First-principles data

compound  space group  system  method  remark  computed band gap E_g [eV]  experiment
Br1 Cd1 Hg1 S1  Cmmm, #65  -  PBE0  -  0.00  Br1 Cd1 Hg1 S1 (orthorhombic): band gap = 2.41 eV
orthorhombic BaI2  Pnma  -  AM05  -  3.43  -
ferroelectric LiTaO3  R3c, #161  on the r2SCAN structure  HISS  -  6.26  band gap = 4.7 eV
Al2 Cu1 O4  Fd-3m, #227  -  r2SCAN+D4  -  0.48  -
LiFePO4  Pnma  -  B3LYP  -  4.08  -
α-SrTa2O6  -  -  r²SCAN  -  3.79  band gap = 4.4 eV (powder, diffuse-reflection absorption spectroscopy)
B6 Nd1  Pm-3m, #221  -  AM05  4f levels left out  0.00  -
Ca2Ge  Pnma  -  LDA  -  0.13  -
Cs2 Hg1 S8 Sn3  P212121, #19  on the r2SCAN+rVV10 structure  HSE06 with spin-orbit coupling  -  2.59  band gap = 2.72 eV (orthorhombic)
K1 O3 V1  Pbcm, #57  -  HSE06+D3  -  4.80  band gap = 3.1 eV (powder, 295 K, diffuse reflectance)
F3 In1  R-3c, #167  on the r2SCAN structure  r2SCANh  -  6.18  band gap = 8.2 eV
As1 Br1 Hg3 S4  P63mc, #186  -  r2SCAN0  -  3.31  band gap = 2.43 eV (optical absorption)